First-principles data

At the DFT-PBEsol level, KZn2BO3Cl2 (R32) ((0001) plane strained biaxially by +1.6%) shows an energy difference ΔE with respect to the unstrained lattice of 3.194 meV per atom.
At the MACE-MPA-0 (machine-learned potential) level, NbAlN (P31m) (remark: without LO-TO splitting) shows a highest optical phonon frequency at Γ of 508 1/cm.
In experiments on ZrSe2 (1T, P-3m1), the band gap is 1.2 eV. According to GFN1-xTB (tight binding), ZrSe2 (I41/amd) has a computed bandgap energy of 0.48 eV.
According to DFT-PBE, rhombohedral Sb (R-3m) (remark: doubtful: it includes the strain energy of another functional's geometry) has an energy relative to the Pm-3m phase of -69.20 meV per atom.
According to DFT-PBEsol, NbMo3As4 (Pm) (-1% biaxial strain in the (001) plane) has a lattice constant a of 5.927 Å, a length of lattice vector b of 3.344 Å, a c lattice constant of 6.495 Å, a ρ_calc of 8.778 g/cm³, a mean nearest-neighbor separation of 2.524 Å and a shortest As nearest-neighbour distance of 2.494 Å.
According to DFT-PBEsol, β-CoAl (ε = +4.5% along [111], all other strain components zero) has a density of states N(E) averaged over approximately EF ± 0.2 eV of 0.464 states/eV per atom, an avg. Fermi velocity vF of 3.035 10⁵ m/s, an energy difference ΔE with respect to the unstrained lattice of 24.58 meV per atom and a uniaxial stress (tension positive) of 14.60 GPa.
At the PET-OMat-S (machine-learned potential) level, NiAs-type ScTe ((0001) plane strained biaxially by +2%) (remark: without LO-TO splitting) shows a highest optical phonon frequency at Γ of 218 1/cm.
According to DFT-PBE, MoPt2 (Immm) has a density of states N(E) averaged over approximately EF ± 0.2 eV of 0.648 states/eV per atom and an avg. Fermi velocity vF of 5.051 10⁵ m/s.
According to DFT-PBE, WMoO6 (P4/mmm) (remark: doubtful) has a density of states N(E) averaged over approximately EF ± 0.2 eV of 0.084 states/eV per atom.
According to DFT-r2SCAN, In5AlP4As2 (P3m1) has a lattice constant a of 4.162 Å, a c lattice constant of 20.54 Å, a ρ_calc of 4.714 g/cm³, a mean nearest-neighbor separation of 2.524 Å, a shortest Al nearest-neighbour distance of 2.373 Å and a longest Al–neighbour distance in the first coordination sphere of 2.519 Å.
According to PET-MAD-S 1.6+D3(BJ) (machine-learned potential), In4TeSe2S (P3m1) has a c44 of 10.80 GPa.
At the DFT-r2SCAN level, cubic CsPbBr3 (Pm-3m) (remark: without LO-TO splitting) shows a highest optical phonon frequency at Γ of 86 1/cm.
According to r²SCAN+D3(BJ), Sc3B5N8 (P3m1) has a formation energy from the elements of -0.51 eV/atom.
According to DFT-PBE, Al2PAs (P-4m2) has a G_VRH of 44.53 GPa, a Young's modulus E in the Hill approximation of 111.2 GPa, a c11 of 141.5 GPa, a c12 of 27.06 GPa and a c13 of 53.21 GPa.
At the MACE-MPA-0 (machine-learned potential) level, CuCdAlO3 (P3m1) shows a formation energy from the elements of -1.53 eV/atom.
When LaCuOSe (P4/nmm) is measured, the volume is 18.19 Å³/atom (diffraction). At the MACE-MPA-0+D3(BJ) (machine-learned potential) level, LaCuOSe (P4/nmm) shows a V/N of 17.6 Å³/atom.
In experiments on unstrained LiCoO2 (rhombohedral layered, R-3m), the highest zone-centre phonon is 595 cm⁻¹ (Raman spectroscopy). According to DFT-PBEsol, O2-LiCoO2 (P63mc) ((0001) plane strained biaxially by -0.75%) (remark: without LO-TO splitting) has a highest optical phonon frequency at Γ of 640 1/cm.
At the HSE06@PBE level, NaH (Fm-3m) shows a computed bandgap energy of 4.85 eV.
According to PBE+D3(BJ), Bi2S3 (R-3m) has a lowest Γ-point phonon frequency excluding acoustic modes (imaginary reported as negative) of 44.07 1/cm.
According to DFT-PBEsol, Sn7Si (Cm) ((001) plane strained biaxially by -1.5%) has a longest Si–neighbour distance in the first coordination sphere of 2.662 Å and a strain perpendicular to the (001) plane of 1.234 %.
According to DFT-PBE, Ga3ScO6 (R3) has a direction-averaged hole mass mh (harmonic mean) of 1.861 m_0.
According to DFT-r2SCAN, BaSrZr2O6 (Amm2) (+1.2% biaxial strain in the (001) plane) has a conduction-band effective mass of 0.57 m_0.
In experiments on Fe (Im-3m), the ordered moment is 2.2 μB (bcc, for Fe, 0 K, neutron diffraction). According to LAK, bcc Fe (Im-3m) has a density of states N(E) averaged over approximately EF ± 0.2 eV of 0.737 states/eV per atom, an avg. Fermi velocity vF of 4.911 10⁵ m/s, a near-EF spin polarization of -69.08 % and a largest atomic spin magnetic moment of 2.902 Bohr magnetons.
Experimentally, unstrained TiO2 (anatase, I41/amd) has a band gap of 3.2 eV (bulk value). According to HSEsol, anatase (TiO2) ((100) plane strained biaxially by -3%) has a computed bandgap energy of 3.56 eV.
According to DFT-PBEsol, Li2TaNbO6 (R3) (uniaxial strain ε = -1.5% along [11-20]) has a V/N of 10.4 Å³/atom.
According to PBE+D3(BJ), Cd2AsI (P3m1) (strained +3% in shear between [0001] and [1-100]) has a mean nearest-neighbor separation of 2.682 Å, a shortest I nearest-neighbour distance of 3.023 Å and a longest I–neighbour distance in the first coordination sphere of 3.030 Å.
According to HSE06@PBE, SnSi3CGe3 (Cm) ((001) plane strained biaxially by -1.5%) has a computed bandgap energy of 0.59 eV.
According to r²SCAN+D3(BJ), Y3Sc4InN8 (Pmmm) has a lowest Γ-point phonon frequency excluding acoustic modes (imaginary reported as negative) of 46.57 1/cm.
According to DFT-PBE, CuCo2O4 (Fd-3m) (+0.8% biaxial strain in the (001) plane) has a largest atomic spin magnetic moment of 0.267 Bohr magnetons, an energy difference ΔE with respect to the unstrained lattice of 0.524 meV per atom and a mean in-plane stress σ∥ (positive = tensile) of 1.287 GPa.
According to PBE+U, Na2Li2V5O12 (P-3) has a lattice constant a of 5.256 Å and a c lattice constant of 9.449 Å.
At the r²SCAN+rVV10 level, ScTaMn4 (P-6m2) shows a density of states N(E) averaged over approximately EF ± 0.4 eV of 1.189 states/eV per atom.
According to DFT-PBEsol, a two-dimensional crystal of Al6Se5S (biaxial in-plane strain ε = +1%) has an electron affinity χ of 3.98 eV.